Calculated properties

ordered Si0.75Ge0.25O2 in P3m1 / SCAN (remark: doubtful: it includes the strain energy of another functional's geometry) / formation enthalpy: -2.7 eV per atom
MnCu (10-10) surface in R-3m, 5.6 Å thick film / DFT-PBEsol (remark: doubtful) / vacuum work function: 4.8 eV
Au5InSn6 in C2/m / SevenNet-l3i5 (machine-learned potential) / shear modulus (VRH average): 11.74 GPa / Young's modulus (Voigt–Reuss–Hill average): 33.06 GPa / isotropic Poisson ratio (VRH): 0.408
B20 manganese monosilicide / SevenNet-0 (machine-learned potential) / volume per atom: 12 Å³/atom [experimental value: volume 11.82 Å³/atom (diffraction)]
Sc2InAl2N5 in R3m, Zn on the Al site (Zn_Al) (site 2 of 2), 1 out of 8 / DFT-PBE (remark: doubtful: it includes the strain energy of another functional's geometry) / substitutional energy: 3.7 eV
Co3NiSi2 in Pm / MACE-MPA-0 (machine-learned potential) / Debye temperature from elastic constants: 543.2 K
wurtzite beryllium telluride (11-20) surface, 4.0 Å thick film / DFT-PBEsol / EA: 3.1 eV
AgSbSeTe (11-20) surface in P3m1, 8.5 Å thick film / HSE06@PBE / EA: 4.0 eV
Ga5AlN6 in Cm, neutral vacancy on the Ga sublattice (V_Ga) (site 1 of 5), supercell of 24 atoms / DFT-PBE / average outward movement of the atoms coordinating the defect site: 0.180 angstrom / maximum atomic displacement in the host lattice: 0.198 angstrom
GaAlO3 in P1, neutral vacancy on the Ga sublattice (V_Ga) (6-fold site), supercell of 30 atoms / DFT-PBE / theoretical widest DOS gap near the Fermi level EF: 3.152 eV / theoretical energy gap between occupied and unoccupied states: 0.000 eV [experimental value: GaAlO3 (alloy, R-3c): band gap 6.45 eV (film, XPS energy-loss onset)]
L21 NbRu2Al (110) surface, 8.7 Å thick film / DFT-PBEsol / vacuum work function: 4.6 eV
LaGaTe3 in P3m1 / DFT (LDA) / electron effective mass: 1.03 m_e